First-principles data

[HSE06 hybrid DFT] Pd4SrSi2(001) (P42/mnm, No. 136), 7.5-Å-thick slab: density of states within about 0.2 eV of the Fermi energy = 0.286 states/eV per atom
[HSE06+D3(BJ)] Mo2TaS3Se3 (Cm, No. 8), atomically thin sheet, 1-layer slab: calculated bandgap energy = 0.00 eV
[HSE06 hybrid DFT] CaMn2NAs (Cmcm), neutral B interstitial, 30-atom cell, from the pure elements (remark: doubtful: it includes the strain energy of another functional's geometry): ΔEf = 3.58 eV
[r2SCAN meta-GGA] PdCo3, film, in (0001) orientation,, thickness: approx. 8 Å: work function Φ = 4.92 eV
[PBEsol+DMFT] Al5Pd4Mn(110) (P4/mmm, No. 123), 6.4-Å-thick slab: largest long-lived d-shell local moment in the paramagnetic state = 3.462 μ_B, largest equal-time local magnetic moment of any d shell = 3.601 μ_B
[DFT (PBEsol)] BaIrRhCu (R3m): volume per atom = 22.0 Å³/atom
[HSE06 hybrid DFT] Co6LiGe6 (P-31m, No. 162), Ga-for-Ge substitution (site 3 of 3), 1 out of 18: density of states within about 0.4 eV of the Fermi energy = 0.279 states/eV per atom
[r2SCAN+SOC] MgHgZnTe3 (Cm), Cd substituting for Hg, 1 in 6 (remark: doubtful: it includes the strain energy of another functional's geometry): energy of substitution = -0.68 eV
[r2SCAN meta-GGA] Ge6TeSe5 (Cm): calculated bandgap energy = 0.51 eV
[MS0] Ni4PtMo (F-43m, No. 216), neutral Pt monovacancy, supercell of 24 atoms: density of states within about 0.4 eV of the Fermi energy = 0.991 states/eV per atom
[DFT (PBEsol)] In2La3, film, in (010) orientation,, thickness ~7 Å, Ga replacing the outermost In atoms: density of states within about 0.2 eV of the Fermi energy = 1.190 states/eV per atom
[PET-OMat-S (machine-learned potential)] PdHf2Ge2 (P4/mbm, No. 127), Al-for-Ge substitution, 1 out of 12: energy of substitution = 0.04 eV
[r2SCAN meta-GGA] Zr3CN (Imm2, No. 44): volume per atom = 15.2 Å³/atom
[HSE06 hybrid DFT] Cu2O3(010) (Fdd2, No. 43), 5.9-Å-thick slab: calculated bandgap energy = 1.45 eV
[HSE06 hybrid DFT] Sc2Te3 (C2/m): volume per atom = 30.0 Å³/atom [measured: Sc2Te3 (Fddd): volume = 29.41 Å³/atom (298 K, diffraction)]
[HSE06 hybrid DFT] MoWSSe3, neutral Se monovacancy (site 1 of 3) in a sheet, supercell of 36 atoms (remark: doubtful): electron affinity (EA) = 4.36 eV